DFT results

We ran DFT-PBEsol on Al3NiPtCu in Amm2, no. 38 and found that its average volume per atom is 13.0 Å^3/atom.
When PbTe (lead telluride) in Fm-3m, no. 225 (at 4 GPa) is calculated with DFT-PBEsol, the average volume per atom is 31.0 Å^3/atom. Experiment gives PbTe (Fm-3m) at ambient pressure a volume of 33.36 Å³/atom (120 K, diffraction).
We ran DFT (LDA) on GaScN2 in C2/m, no. 12 and found that its average volume per atom is 10.2 Å^3/atom.
When LuTaO4 (lutetium tantalate) in Pc, no. 7 is calculated with RPBE, the average volume per atom is 12.8 Å^3/atom. When LuTaO4 (P2/c) is measured, the volume is 11.92 Å³/atom (diffraction).
When ScTaO4 (scandium tantalate) in P-4m2, no. 115 is calculated with LAK, the average volume per atom is 10.8 Å^3/atom.
When SrKCO3F in P-6m2, no. 187 (+1.5% uniaxial strain along [0001]) is calculated with DFT-PBEsol, the average volume per atom is 16.1 Å^3/atom. Experimentally, unstrained SrKCO3F (P-6m2) has a volume of 16.07 Å³/atom (293 K, diffraction).
We ran DFT (LDA) on Cd2Sn2S3Te in Pmmm and found that its average volume per atom is 23.0 Å^3/atom.
We ran PET-MAD-S 1.6 (machine-learned potential) on rocksalt indium arsenide in Fm-3m, no. 225 and found that its average volume per atom is 23.0 Å^3/atom. In the lab, InAs (F-43m) shows a volume of 27.79 Å³/atom (diffraction).